Computed values

When orthorhombic dicalcium germanide (on the r2SCAN structure) is calculated with r2SCAN with independent particles and HSE06's gap, where absorption reaches 1 per μm, the computed optical gap is 1.16 eV.
We ran BLYP on dicalcium magnesium disilicate in P-421m and found that its elastic stiffness constant C33 is 139 GPa, its elastic stiffness constant C44 is 15.2 GPa and its elastic stiffness constant C66 is 59.9 GPa. In the lab, Ca2MgSi2O7 (P-421m) shows a C33 of 151 GPa (295 K, piezoelectric resonance), a C44 of 30 GPa (295 K, piezoelectric resonance) and a C66 of 54 GPa (295 K, piezoelectric resonance).
We ran r²SCAN on Nb5Ga3 in I4/mcm and found that its formation enthalpy is -0.41 eV per atom. When Nb5Ga3 (I4/mcm) is measured, the formation enthalpy is -212 kJ/mol, or -0.2747 eV/atom (powder, high-temperature direct synthesis calorimetry).
When Pd2HfGa in Fm-3m is calculated with LAK, the V/N is 16.9 Å³ per atom.